Computed values

stannite copper manganese tin sulfide (I-42m), (001)-plane biaxial strain: +1.5% by LDA => mean density of states in a window of roughly ±0.2 eV centred on EF 0.208 states/eV per atom, DOS spin polarization near EF 28.47 %, max. atomic spin moment ms 3.881 Bohr magnetons [experiment: unstrained Cu2MnSnS4 (I-42m): ordered moment 4.28 μB (single crystal, for Mn, 2 K, single-crystal neutron diffraction)]
hexagonal CeZn5 (P6/mmm), +2.4% (11-20) biaxial strain, out-of-plane dimension fixed by RPBE+D3 (remark: doubtful) => mean density of states in a window of roughly ±0.2 eV centred on EF 1.166 states/eV per atom, DOS spin polarization near EF 61.45 %
SnAl5 (C2/m) by PBEsol (remark: doubtful) => mean density of states in a window of roughly ±0.2 eV centred on EF 0.405 states/eV per atom
orthorhombic Ti2NbCo2Al3 (Pmm2), -2.4% [100] uniaxial strain by PBE => mean density of states in a window of roughly ±0.2 eV centred on EF 0.902 states/eV per atom, DOS spin polarization near EF 12.70 %, max. atomic spin moment ms 0.644 Bohr magnetons, strain-induced change in total energy 2.992 meV/atom, σ_uniaxial (tensile > 0) -2.290 GPa
rhombohedral ordered Ge0.2Sn0.8 (R-3m), +2.4% [010] uniaxial strain by PBEsol => mean density of states in a window of roughly ±0.2 eV centred on EF 0.089 states/eV per atom
orthorhombic Al3BN2As2 (Pmm2) by PBE => mean density of states in a window of roughly ±0.2 eV centred on EF 0.094 states/eV per atom
hexagonal V6PbGe (P-6m2) by PBEsol => mean density of states in a window of roughly ±0.2 eV centred on EF 1.253 states/eV per atom
LaSbN2I2 (Pmm2), at 4 GPa by PBE+D3(BJ) (remark: doubtful) => mean density of states in a window of roughly ±0.2 eV centred on EF 0.209 states/eV per atom
cubic ThFe2 (Fd-3m), pressure: 3 GPa by LDA (VWN) => mean density of states in a window of roughly ±0.2 eV centred on EF 1.354 states/eV per atom, DOS spin polarization near EF -57.83 %, max. atomic spin moment ms 1.750 Bohr magnetons
cubic Rb2PbCuBr6 (Fm-3m) by PBEsol (remark: doubtful) => mean density of states in a window of roughly ±0.2 eV centred on EF 0.198 states/eV per atom
cubic Mn4N (tetramanganese nitride) (Pm-3m) by PBEsol (remark: doubtful) => mean density of states in a window of roughly ±0.2 eV centred on EF 0.967 states/eV per atom, DOS spin polarization near EF 59.81 %, Voigt–Reuss–Hill shear modulus 168.9 GPa, Hill Young's modulus EH 414.9 GPa, C11 556.0 GPa, C12 104.0 GPa
YCI, ultrathin sheet, biaxial strain ε∥ = +2.4% by revPBE => mean density of states in a window of roughly ±0.2 eV centred on EF 0.300 states/eV per atom